formula & space group & system & method & remark & calculated direct band gap [eV] & observed \\
\hline
delafossite CuAlO2 & R-3m & +2.4% biaxial strain in the (0001) plane & DFT-PBEsol & - & 2.655 & - \\
PbZrO3 & Amm2 & - & rev-vdW-DF2 & - & 2.867 & - \\
LiSe & P63/mmc & - & RPBE & doubtful: the gap is so narrow that the bands may be crossed or inverted & 0.239 & - \\
Zr2Br5Cl3 & P1 & +2.4% biaxial strain in the (010) plane & DFT (LDA) & - & 2.707 & - \\
KLiSe & P4/nmm & +1.6% uniaxial strain along [100] & DFT-HSE06 & - & 3.621 & - \\
InNbO4 & P-4m2 & - & HSE06@PBE & - & 4.378 & - \\
WSSe & Cm & -1.6% biaxial strain in the (100) plane & DFT (LDA) & - & 1.307 & WSSe (alloy, P63/mmc): optical gap 1.77 eV (1 layer, micro-photoluminescence peak) \\
TlYTe2 & I4/mcm & - & GW (G₀W₀@PBE) & - & 1.802 & - \\